- Cu₅Pt (C2/m): MACE-MPA-0 (machine-learned potential) volume per atom 12.7 Å³ per atom
- zinc blende SeZn (F-43m), (1 1 0) surface, 10.0 Å slab: HSE06@PBE valence band maximum below the vacuum level 6.34 eV; vs measured: ionisation energy 6.82 eV ((110) face)
- RuRh (R-3m), neutral Rh-on-Ru antisite, 32-atom cell, Rh-rich: PBEsol formation energy -0.03 eV
- C₂GeSn₃ (P3m1), (11-20) surface, 3.8 Å slab: PBE E_vac − E_CBM 4.13 eV
- NbS₈TaW₂ (P1), tungsten-site scandium (Sc_W) (site 2 of 2), 1 in every 4 substituted: PET-MAD-S 1.6 (machine-learned potential) (remark: doubtful: it includes the strain energy of another functional's geometry) substitution energy E_sub -0.94 eV
- KMgSb (P63mc), (10-10) surface, 4.2 Å film: PBEsol E_vac − E_CBM 2.61 eV
- L12 Ga₃Lu: r2SCAN (remark: doubtful) average DOS within approximately ±0.4 eV of the Fermi level 0.291 states/eV per atom
- PbSSnTe (Cm), (0 1 0) surface, 8.8 Å slab: HSE06 calculated lowest direct bandgap 1.629 eV
- C₄Si₃Sn (R3m): PBE frequency of the lowest Γ-point optical mode (negative values denote imaginary frequencies) 113.2 1/cm
- rutile O₂Ru, neutral oxygen self-interstitial (Oᵢ), 24-atom host supercell: PBE largest host-atom relaxation distance 0.685 angstrom
- AlLiS₂ (R3m): PET-OMAD-S (machine-learned potential) volume per atom 19.4 Å³ per atom
- inverse Heusler AlCoCr₂, (1 1 0) surface, 4.0 Å slab: PBE (remark: doubtful) mean nearest-neighbor separation 2.182 angstrom, distance between the top and bottom atomic planes of the slab 2.630 angstrom, separation of the closest pair of atoms 1.995 angstrom
- Se₂Ta, freestanding sheet: r2SCAN vacuum work function 5.52 eV
- CdHgSeTe (R3m): PET-OMat-S (machine-learned potential) volume per atom 33.5 Å³ per atom
- GeO (P4/nmm), freestanding sheet, 5 layers thick: r2SCAN+rVV10 electron band mass 0.32 mₑ
- Co₄Fe₅Pt (P4/mmm): EAM (force field) (remark: doubtful: it relaxed to a cell whose proportions differ from the given one's by over 8%) compression modulus 204 GPa
- tetragonal Si₂W, (1 1 0) surface, 6.8 Å slab: optB88-vdW average DOS within approximately ±0.2 eV of the Fermi level 0.693 states/eV per atom
- Ga₂GeO₇Si (Cm), (0 1 0) surface, 4.1 Å slab: PBEsol mean nearest-neighbor separation 1.756 angstrom, distance between the top and bottom atomic planes of the slab 3.106 angstrom, separation of the closest pair of atoms 1.634 angstrom
- As₆Ga₅In (Cm), (0 1 0) surface, 6.1 Å slab: PET-MAD-S 1.6 (machine-learned potential) E_surf 0.69 J/m^2
- NiRu (P4/mmm), (1 1 0) surface, 10.9 Å slab: PBEsol E_surf 2.97 J/m^2
- MoSTe (P3m1), I substituting for Te (site 4 of 4), 25% I: PBE+D3(BJ) average DOS within approximately ±0.4 eV of the Fermi level 0.243 states/eV per atom
- Ge₃Si₅ (R3m), neutral silicon on the germanium site (Si_Ge) (site 3 of 3), 32-atom host supercell: PBE average displacement of first-nearest-neighbor atoms away from the defect site -0.037 angstrom, largest host-atom relaxation distance 0.044 angstrom
- C₃Ta₂V (Immm), (0 0 1) surface, 18.6 Å slab: PBE vacuum work function 3.98 eV
- CHfN₂Zr₂ (P-3m1), (10-10) surface, 8.4 Å slab: PBEsol E_surf 2.95 J/m^2
- rock-salt ZrN (Fm-3m), (110) surface, 8.0 Å film: PBEsol vacuum work function 2.94 eV; vs measured: ZrN (Fm-3m): work function 3.9 eV
- GeMg₂O₆Si (Cm), neutral oxygen vacancy defect (Vac_O) (next to 2 Ge, 1 Mg and 1 Si), 30-atom host supercell: PBEsol calculated maximum bandgap in the neighbourhood of the Fermi energy 3.091 eV, calculated energy gap between occupied and unoccupied states 3.091 eV
- GaIn₃P₄ (Amm2): r2SCAN+D3(BJ) Debye temperature (elastic) 331.1 K
- TiIrSi2 (Pmc21), neutral Ir vacancy, 32-atom cell: r2SCAN average DOS within approximately ±0.4 eV of the Fermi level 0.510 states/eV per atom
- N₃TaTiZr (P3m1), tantalum-site vanadium, 1 in every 4 substituted: vdW-DF-C09 average DOS within approximately ±0.4 eV of the Fermi level 0.401 states/eV per atom, spin polarization near the Fermi level 1.90 %, net spin magnetization integrated over the cell 0.483 μB, maximum spin magnetic moment on a single atom 0.621 μB
- gamma-Nb4N3 (I4/mmm): PET-OMAD-S (machine-learned potential) volume per atom 11.7 Å³ per atom
- As₂Fe₂LiZn (Pmma): PET-OMat-S (machine-learned potential) volume per atom 14.4 Å³ per atom
- Al₂GaScSe₆ (R3): HSE06 calculated maximum bandgap in the neighbourhood of the Fermi energy 1.630 eV, calculated energy gap between occupied and unoccupied states 1.630 eV